[DFT-LDA] Al (space group Fm-3m), (001) surface, 22.2 Å film (remark: doubtful: the k-mesh, or the interpolation on it, may be too coarse): density of states within about 0.2 eV of the Fermi energy = 0.435 states/eV per atom
[DFT (PBE)] In3Ga3Sb2As4 (space group Cm), (010) surface, 19.2 Å film: EA = 4.23 eV
[DFT (PBEsol)] elemental tin, film, in (110) orientation,, with a thickness of about 12 Å: workfunction = 4.42 eV
[DFT (PBE)] ordered Zn0.5Cd0.5Se (space group P-4m2): highest zone-center phonon frequency of the computed cell = 187.8 cm-1, mixing energy relative to CdSe and ZnSe in the F-43m structure = 13.50 meV per atom
[DFT (PBEsol)] HfTiRuN3 (space group P3m1): unit-cell edge length a = 3.174 Å, c lattice constant = 6.902 Å
[vdW-DF-cx] ordered MoS0.25Te1.75 (space group Pm), 2D form, 1 ML (remark: doubtful): workfunction = 4.48 eV
[DFT (PBE)] YAuGe (11-20) (space group P6_3mc), d_slab = 8.9 Å: theoretical band gap E_g = 0.00 eV; vs observed: bulk YAuGe (P63mc): band gap 0 eV (a metal, no gap)
[PBE+D3(BJ)] trigonal tellurium, neutral Cu interstitial defect (Cu(i)), 27-atom simulation cell: displacement d_max of the most displaced host atom = 0.255 Å